DFT results

Formula, Symmetry, Case, Method, Result, measured
SrCuBi, "P6_3/mmc, hexagonal", -, r²SCAN+rVV10, width of the photon-energy range with indefinite permittivity 0.00 eV; CIELAB chroma 7; CIE L* 80; colour coordinate a* -4; CIE b* 6; fraction of incident solar radiation absorbed by a flat surface 54 %, -
NiInCr4Se8, "F-43m, cubic", -, r²SCAN, net magnetization 0.00 Bohr magnetons per atom, -
Ca2PrZn, I4/mmm, (116) surface, r²SCAN+rVV10, electron work function 3.02 eV, -
AgMg2GaSe4, "I-42m, tetragonal", -, r²SCAN+rVV10, B0 55 GPa, -
AlHf4N3, "P6_3/mmc, hexagonal", -, the RPA on the rivals' mixture (on r²SCAN's orbitals), energy above the mixture of competing phases (RPA) 7 meV per atom, -
Mg2Mn(PO4)2, P21/c, -, r²SCAN+U, formation enthalpy -2.77 eV per atom, -
Li4Ni3Ti3Sb2O16, Cm, -, r²SCAN+U, computed smallest direct gap 1.38 eV; computed SOC-corrected band gap 1.36 eV, -
Re2C (20-21) surface, "P6_3/mmc, hexagonal", -, r²SCAN, surface formation energy 3.86 J/m^2, -
MgBi2, "C2/m, monoclinic", -, r²SCAN+rVV10, current spin polarisation (positive for majority spin) 0.00 %; √⟨v_F²⟩ 9.37 10⁵ m/s; smallest principal plasma frequency 2.94 eV; ρ × λ 15.7 10⁻¹⁶ Ω m²; best-axis ρλ product 9.0 10⁻¹⁶ Ω m²; worst-axis ρλ product 44.7 10⁻¹⁶ Ω m², -
La2Te, "I4/mmm, tetragonal", "wavelength: 633, thickness: 10", PBEsol, CIE b* 24.7; CIELAB chroma 25; fraction of incident solar radiation absorbed by a flat surface 41 %; visible light transmission (VLT) at 10 nm film thickness 45 %; width of the photon-energy range with indefinite permittivity 0.00 eV; difference in %R between polarizations (λ = 633 nm) 15 points, -
Bi2FeO6, "P2_1/m, monoclinic", -, r²SCAN, net magnetization 0.00 Bohr magnetons per atom, -
Na6CdI8, "Fm-3m, cubic", -, HSE06, computed smallest direct gap 3.60 eV; crystallographic density Dx 3.88 g cm⁻³; decomposition energy (negative if stable) 7 meV per atom, -
Zr6RhBi2, "P-62m, hexagonal", -, r²SCAN, formation enthalpy -0.52 eV per atom, -
Mg2FeIr5B2, "P4/mbm, tetragonal", -, r²SCAN, formation enthalpy -0.49 eV per atom, -
epsilon-VO(PO4), Cc, (010) surface, r²SCAN, E_vac − E_VBM 8.40 eV, -
hexagonal Al4SiC4, -, -, r²SCAN, volume 11.2 Å3/atom, "volume 11.20 Å³/atom (298 K, diffraction)"
Ba3Lu2O6, "I4/mmm, tetragonal", -, r²SCANh, static dielectric constant κ 22.7, -
V2B3, "Cmcm, orthorhombic", -, r²SCAN, G 254 GPa; Young's modulus (Y) 591 GPa, -
MnFe2Ge2 (012) surface, "Pmma, orthorhombic", -, r²SCAN, surface formation energy 1.56 J/m^2, -
In3GaP4, "P-43m, cubic", -, perturbation theory (r²SCAN), high-frequency dielectric constant ε∞ used in the AMSET calculation 9.7, -
Hg3BeTe4, "P-43m, cubic", -, r²SCAN, net magnetization 0.00 Bohr magnetons per atom, -
defect chalcopyrite cadmium indium selenide, "I-4, tetragonal", -, r²SCAN's bands fitted to HSE06's (with spin-orbit coupling), input bandgap (HSE06+SOC) 1.76 eV, -
MgIn2S4, Fd-3m, -, "AMSET without the carriers' screening of phonons (r²SCAN's bands fitted to HSE06's, with spin-orbit coupling)", n-type carrier mobility at 600 K computed with AMSET 25 cm²/Vs; maximum n-type power factor at 600 K (AMSET) 10.8 μW/(cm K²); AMSET-predicted Seebeck coefficient α at 600 K for 10¹⁹ cm⁻³ electron doping -348 μV K⁻¹; maximum figure of merit zT under electron doping at 600 K using an assumed lattice thermal conductivity 0.41; electron mobility μe at 600 K along the second-highest-mobility axis (AMSET) 25 cm²/Vs; intrinsic electron–polar-phonon scattering rate at 600 K 178.6 per ps, -
Mn8Ge, "Fmmm, orthorhombic", -, r²SCAN+rVV10, B0 71 GPa, -
Ti4TaN4, "I4/m, tetragonal", -, r²SCAN, computed bandgap 0.00 eV, -
CaOs2Al10, Cmcm, -, r²SCAN, crystallographic density Dx 5.41 g cm⁻³; decomposition energy (negative if stable) -29 meV per atom; cohesive energy of the solid 4.61 eV per atom; total DOS at the Fermi energy 0.31 per eV per atom, -
In4AsSe3, I4/mmm, -, linear response in r²SCAN, EPC constant λ 0.72, -
Mg7Au2In (100) surface, "I4/mmm, tetragonal", -, r²SCAN+rVV10, electron work function 3.94 eV, -
Sr6N3I2Br, "P-3m1, trigonal", -, Boltzmann equation in r²SCAN, "wave-like tunneling fraction of the lattice thermal conductivity at 300 K from the Boltzmann transport equation with r2SCAN 6.90 %; max-to-min anisotropy ratio of the phonon thermal conductivity at 300 K from r²SCAN BTE calculations 1.96; worst-direction phonon thermal conductivity kph at 300 K (Boltzmann transport, r2SCAN) 1.72 W m-1 K-1; average frequency-normalised phonon linewidth at 300 K (Boltzmann transport, r2SCAN) 3.55 %; isotropic average of the lattice thermal conductivity tensor at 300 K (Boltzmann transport, r2SCAN meta-GGA) 2.82 W m-1 K-1; mean phonon thermal conductivity κph at 300 K and 20 nm grain size calculated with the r2SCAN functional 1.7 W m-1 K-1", -
Ag6Zn7 (11-26) surface, "R-3m, rhombohedral", -, r²SCAN, electron work function 4.31 eV, -
MnFeGa, P63/mmc, -, r²SCAN, B0 148 GPa, -
SrRhSn3, "I4mm, tetragonal", -, "Ziman's formula (on r²SCAN's electron-phonon coupling, with PBEsol's spin-orbit correction)", "phonon-limited TCR at 300 K (r2SCAN, including any SOC correction) 0.346 % per K", -